| compound | space group | case | functional | remark | result | experiment |
|---|---|---|---|---|---|---|
| rock-salt BaO | Fm-3m | +4.5% shear strain between [001] and [110] | WC | doubtful | hole mass (harmonic mean over directions) 0.998 m_e | - |
| BaMg2Cu3 | P4/mmm | - | PET-OMat-S (machine-learned potential) | - | lowest optical phonon at the zone centre (negative if imaginary) 55.87 cm⁻¹ | - |
| monoclinic C22H18N4O6S2 | P21/c, monoclinic | uniaxial strain ε = +1% along [100] | MACE-MPA-0+D3(BJ) (machine-learned potential) | - | volume 10.6 Å³/atom | unstrained C22H18N4O6S2 (P21/c): volume 9.99 Å³/atom (123 K, diffraction) |
| rhombohedral CaF6Re | R-3m, rhombohedral | - | TM | - | calculated band gap 1.83 eV | - |
| tetragonal Ni2Si2Zr | I4/mmm, tetragonal | under biaxial strain of -1% in the (100) plane | r2SCAN+SOC | - | density of states within about 0.2 eV of the Fermi level 0.529 states/eV per atom | - |
| tetragonal Hf2P2PdRu | I-42d, tetragonal | - | GW (G₀W₀@r2SCAN) | - | calculated band gap 1.06 eV | - |
| Sn4PbSe5 | I4/m | +1.2% uniaxial strain along [100] | BLYP | - | calculated band gap 0.00 eV | - |
| tetragonal MoRu8 | I4/mmm, tetragonal | - | r2SCAN | - | density 12.06 g/cm³; mean distance to the nearest neighbour 2.675 Å; lattice constant a 8.090 Å; lattice constant c 3.805 Å; mean distance from the Mo site to its 12 nearest neighbours 2.708 Å | - |
| monoclinic Co2NiRu | Cm, monoclinic | under biaxial strain of +3% in the (010) plane | PBEsol | - | calculated band gap 0.00 eV | - |
| monoclinic C16H6Cl2N4 | P21/c, monoclinic | under 1 GPa | PET-OMAD-S+D3(BJ) (machine-learned potential) | - | volume 10.1 Å³/atom | C16H6Cl2N4 (P21/c) at ambient pressure: volume 11.69 Å³/atom (296 K, diffraction) |
| orthorhombic CoFePt2 | Imm2, orthorhombic | - | SevenNet-0 (machine-learned potential) | - | volume 13.6 Å³/atom | - |
| monoclinic tetrafluoromethane | C2/c, monoclinic | - | PET-OMat-S+D3(BJ) (machine-learned potential) | - | volume 13.8 Å³/atom | volume 13.32 Å³/atom (diffraction) |
| tetragonal In5LaY4 | P4/mmm, tetragonal | - | PBEsol | - | calculated band gap 0.00 eV | - |
| tetragonal O6Pb2RuTa | P4/mmm, tetragonal | under 10 GPa | LDA | doubtful: the smearing may have much effect on the result | density of states within about 0.2 eV of the Fermi level 0.441 states/eV per atom; largest spin moment on one atom 0.000 μB | - |
| Ag2CdSnS4 | Ama2 | - | r2SCAN | - | hole mass (harmonic mean over directions) 0.316 m_e | - |
| rhombohedral Br5CuNa4 | R3m, rhombohedral | - | r2SCAN | - | hole mass (harmonic mean over directions) 1.544 m_e | - |
| CaCoSn2 | P4/nmm | at 6 GPa | r2SCAN | - | density of states within about 0.2 eV of the Fermi level 0.630 states/eV per atom | - |
| hexagonal CuNb2 | P63/mmc, hexagonal | under 20 GPa | LDA | - | volume 14.2 Å³/atom | - |
| LuTe | P-6m2 | - | r2SCAN+D3(BJ)-ATM | - | energy of formation -1.30 eV/atom | - |
| CaY2ZrO6 | R3 | - | HSE06 | - | calculated smallest direct gap 6.434 eV | - |
| hexagonal BaCo2Si | P63/mmc, hexagonal | under biaxial strain of -2.4% in the (0001) plane | LDA | - | density of states within about 0.2 eV of the Fermi level 1.144 states/eV per atom; largest spin moment on one atom 0.000 μB | - |
| trigonal Pt2SSe5Sn | P3m1, trigonal | under biaxial strain of +3% in the (0001) plane | LDA+SOC | - | density of states within about 0.2 eV of the Fermi level 0.182 states/eV per atom | - |
| trigonal ordered HfS0.4Se1.2Te0.4 | P3m1, trigonal | under biaxial strain of +2.4% in the (0001) plane | rev-vdW-DF2 | - | calculated band gap 0.00 eV | - |
| cubic Cd6FNSi2 | Fm-3m, cubic | - | PBEsol | - | energy of formation 0.30 eV/atom | - |